Formula	Symmetry	System	lab value	Functional	Remark	Result
rhombohedral platinum carbide (PtC)	R-3m	-	-	r2SCAN+rVV10	-	E_f 1.1 eV atom⁻¹
tetragonal trinickel boride (Ni3B)	I-42m	-	-	MACE-MPA-0 (machine-learned potential)	-	Hill shear modulus 80.32 GPa; Young's modulus (Voigt–Reuss–Hill average) 216.5 GPa; second-order elastic constant C11 321.2 GPa; second-order elastic constant C12 232.3 GPa; second-order elastic constant C13 169.8 GPa; second-order elastic constant C33 351.3 GPa
orthorhombic Bi1 Li9 Sb2	Immm	+1.5% biaxial strain in the (001) plane, other dimensions held	-	GW (G0W0@r2SCAN)	doubtful: the k-mesh, or the interpolation on it, may be too coarse	theoretical band gap E_g 1.0 eV
orthorhombic Al4 Ir3 Pt9	Amm2	-	-	DFT (LDA)	-	DOS within ~0.4 eV of E_F 0.659 states/eV per atom
tetragonal Mg1 S2 Zn1	P-4m2	-	-	WC	-	theoretical band gap E_g 2.5 eV
monoclinic Ge3 Si2 Sn3	Cm	+0.5% biaxial strain in the (001) plane	-	GFN1-xTB (tight binding)	-	cell volume per atom 26 Å^3/atom
triclinic C6H8B2Te4	P-1	at 1 GPa	-	DSH	-	theoretical smallest valence-to-conduction band gap at the same k-point 2.654 eV
orthorhombic Al5 As6 Ga1	Pmm2	+2.4% biaxial strain in the (001) plane, other dimensions held	-	PET-OMAD-S (machine-learned potential)	-	energy difference ΔE with respect to the unstrained lattice 11.66 meV per atom; direction-averaged in-plane stress σ_ip (positive for tension) 3.239 GPa
rhombohedral cesium niobate (CsNbO3)	R3m	-	-	DFT-r2SCAN	-	average electron effective mass 1.61 mₑ
trigonal Ba3 Ca1 O8 Pb2	P-3m1	-	-	DFT-PBEsol	-	average electron effective mass 0.40 mₑ
cubic Cd1 F6 Mg1 Rb2	Fm-3m	-	-	SevenNet-l3i5+D3(BJ) (machine-learned potential)	without LO-TO splitting	highest optical phonon frequency at Γ 490 cm-1
tetragonal Mo1 Pt4	I4/m	-	-	MN15-L	-	theoretical band gap E_g 0.0 eV
ZrNbSi2	P-6m2	at 5 GPa	-	HSE12	-	DOS within ~0.2 eV of E_F 0.325 states/eV per atom; Fermi velocity averaged over the Fermi surface 7.791 10⁵ m/s
tetragonal As1 Se1 U1	I4/mmm	-	As1 Se1 U1 (P4/nmm): volume = 22.11 Å³/atom (diffraction)	DFT-PBEsol	-	cell volume per atom 21 Å^3/atom
ullmannite-type IrBiSe	-	-	-	MS1	-	theoretical band gap E_g 0.7 eV
monoclinic Au1 Ba4 Pt1	C2/m	-	-	DFT-r2SCAN	-	cell volume per atom 48 Å^3/atom
orthorhombic Co2 Ge3 Hf3 V1	Amm2	-	-	SevenNet-0 (machine-learned potential)	-	cell volume per atom 16 Å^3/atom
D019 Ti3Sn	-	+1.5% uniaxial strain along [0001]	-	DFT (LDA)	doubtful: the average over energy may be far from the value at the Fermi level itself, and can even change the other way	DOS within ~0.2 eV of E_F 1.157 states/eV per atom
orthorhombic Ba1 F5 Pd1	Immm	+1% biaxial strain in the (001) plane, other dimensions held	-	PBEsol+DMFT	-	largest lasting magnetic moment of any d shell in the paramagnetic regime 0.869 μ_B; largest instantaneous d-shell magnetic moment 1.159 μ_B
cubic Cu4 Ni1 Pt3 Sc4 Sn4	P-43m	+3% biaxial strain in the (001) plane, other dimensions held	-	DFT-r2SCAN	doubtful	energy difference ΔE with respect to the unstrained lattice 22.37 meV per atom
rhombohedral Ag6 Si1	R-3m	-	-	SevenNet-l3i5 (machine-learned potential)	-	cell volume per atom 18 Å^3/atom
triclinic Bi1 Cu1 O8 W2	P1	at 10 GPa	Bi1 Cu1 O8 W2 (P1) at ambient pressure: band gap = 1.97 eV (powder, band-edge photoluminescence)	GW (G0W0@r2SCAN)	-	theoretical band gap E_g 0.6 eV
monoclinic Be2 F3 I1	Cm	-	-	DFT (LDA)	-	theoretical band gap E_g 5.0 eV
monoclinic C6H6F8O6	C2/c	at 2 GPa	C6H6F8O6 (C2/c) at ambient pressure: volume = 11.06 Å³/atom (293 K, diffraction)	r2SCAN+D3(BJ)	-	cell volume per atom 9 Å^3/atom
C16H11BrO	P21/c	-	-	HSE06+D3	-	shortest Br nearest-neighbour distance 1.926 angstrom; longest Br–X distance (X = first-shell neighbor) 1.926 angstrom
WV2O6	C2	no spin	-	DFT-r2SCAN	-	DOS within ~0.2 eV of E_F 0.589 states/eV per atom
tetragonal Au3 Na1 Te4 Zr1	P-42m	-	-	DFT-r2SCAN	-	cell volume per atom 31 Å^3/atom
orthorhombic As1 Ir1 La1 P1 Ru1	C2221	-	-	DFT (LDA)	-	theoretical band gap E_g 0.0 eV
Ga2Al2As3Sb	P3m1	-	-	DFT-HSE06	-	second-order elastic constant C13 29.91 GPa; second-order elastic constant C33 148.5 GPa; second-order elastic constant C44 33.80 GPa; Poisson's ratio (Hill) 0.247; Vickers hardness H_V from an empirical formula 6.245 GPa; longitudinal sound velocity v_l (polycrystalline) 5.174 km/s
tetragonal Cu1 In1 Si1 Te4	I-4	-	-	DFT (LDA)	-	theoretical band gap E_g 0.9 eV
monoclinic Ag6 Co3 Cu6 Ru1	Pm	+1% uniaxial strain along [100]	-	PET-OMat-S (machine-learned potential)	-	energy difference ΔE with respect to the unstrained lattice 0.504 meV per atom; uniaxial stress σ (positive in tension) 1.152 GPa
triclinic Ca1 K2 Se4 Ti1	P1	-	-	PET-OMat-S (machine-learned potential)	-	bulk modulus B_0 29 GPa